DFT results

IrCuGa2 in Cmme, no. 67; DFT-r2SCAN; bulk modulus K: 187 GPa
La2Y2O in P4/mmm, no. 123; DFT-r2SCAN; bulk modulus K: 51 GPa
Al5C3N in P63/mmc, no. 194; DFT-r2SCAN; bulk modulus K: 180 GPa
GeMoO2 in P-1, no. 2; DFT-r2SCAN; bulk modulus K: 116 GPa
Pd3Ga in I4/mmm; DFT-r2SCAN; bulk modulus K: 177 GPa
ScCo in Pm-3m; DFT-r2SCAN; bulk modulus K: 101 GPa
TlTeF5 in Pnma; r2SCAN+rVV10; bulk modulus K: 24 GPa
La5Sn2O12 in C2/m; DFT-r2SCAN; bulk modulus K: 133 GPa
A15 Ti3Sb; DFT-r2SCAN; bulk modulus K: 120 GPa
Rb3BP2 in C2/c, no. 15; r2SCAN+rVV10; bulk modulus K: 20 GPa
Cu7Mn11O24 in P1, no. 1; DFT-r2SCAN; bulk modulus K: 171 GPa
Zr4AlC3 in P63/mmc, no. 194; DFT-PBEsol; bulk modulus K: 165 GPa
Li4BaMg2 in I4/mmm, no. 139; r2SCAN+rVV10; bulk modulus K: 18 GPa
Sr2Ag2Al in Immm, no. 71; DFT-r2SCAN; bulk modulus K: 41 GPa
Ag2In2Te3S in C2; DFT-r2SCAN; bulk modulus K: 44 GPa
CaCd4S5 in P3m1; DFT-r2SCAN; bulk modulus K: 55 GPa
Cs2ZnOs(CN)6 in Fm-3m, no. 225; DFT-r2SCAN; bulk modulus K: 64 GPa
Ti2Pd9Tl in P4/mmm, no. 123; DFT-r2SCAN; bulk modulus K: 175 GPa
defect chalcopyrite zinc gallium telluride; DFT-r2SCAN; bulk modulus K: 35 GPa; vs expt.: ZnGa2Te4 (alloy, I-42m): bulk modulus 39.8 GPa (295 K, diamond-anvil X-ray diffraction to 12.1 GPa)
Ta5Pt in C2/m; DFT-r2SCAN; bulk modulus K: 226 GPa
Ba3Ta4NbO15 in P4/mbm, no. 127; DFT-r2SCAN; bulk modulus K: 186 GPa
MgGeAs2 in I-42d; r2SCAN+rVV10; bulk modulus K: 61 GPa
BaSr3O4 in Pm-3m; DFT-r2SCAN; bulk modulus K: 88 GPa
B82-Zr2Al; r2SCAN+rVV10; bulk modulus K: 109 GPa